Computed values

We ran r2SCAN+rVV10 on CaInI3 [Cmcm] and found that its hole effective mass in the heaviest direction is 2.85 mₑ, its splitting between the top two valence bands at the VBM is 0.63 eV, its minimum energy separation to the next conduction band for states near the CBM is 0.30 eV, its minimum VB1–VB2 splitting over states near the VBM is 0.03 eV, its energy separation between the CBM and the opposite-spin conduction band edge is 0.00 eV and its energy separation between the VBM and the opposite-spin valence band edge is 0.00 eV.
When CaLaO(BO3) [Pnma] is calculated with DFT (r2SCAN), the theoretical density is 4.18 g cm⁻³, the energy relative to competing phases is 29 meV atom⁻¹ and the E_coh per atom is 6.66 eV/atom.
We ran DFT (r2SCAN) on cubic TiMoTc₂ [Fm-3m, #225] and found that its r2SCAN electron-phonon resistivity at 300 K in the lowest-resistivity direction is 10.48 μΩ-cm, its resistivity anisotropy ρ_max/ρ_min (r2SCAN) is 1, its ρ_ph(77 K) from Ziman's formula with r2SCAN is 1.03 μΩ-cm, its r2SCAN phonon-limited TCR at 300 K is 0.39 % per K, its electron mean free time in the Drude model at 300 K is 25.5 fs and its plasma energy ħω_p (r2SCAN) is 4.28 eV.
We ran r2SCAN, of the electrons alone, at long wavelengths on Ra2MgF6 [I4/mmm] and found that its optical refractive index is 1.570 and its optical anisotropy Δn is 0.008.
When rhombohedral CsBiF₄ [R-3m, #166] (temperature: 300) is calculated with PET-OMAD, anharmonic (SCPH), static frequency at 300 K (on a structure that the potential relaxed and DFT didn't), the lowest static optical phonon frequency at Γ (SCPH, ML potential, 300 K) is 13 cm^-1.
When NaAsS2 [Cc] is calculated with hybrid DFT (HSE06), the calculated bandgap energy is 2.2 eV. Experiment gives NaAsS2 (P21/c) a band gap of 2.23 eV.
We ran r2SCAN+rVV10 on rhombohedral SrPbS₂ [R-3m, #166] and found that its theoretical density is 5.54 g cm⁻³, its energy relative to competing phases is 25 meV atom⁻¹ and its E_coh per atom is 4.37 eV/atom.
When tetragonal Zn₂NBr [I-42d, #122] is calculated with DFT (r2SCAN), the mean atomic volume is 18 A^3/atom.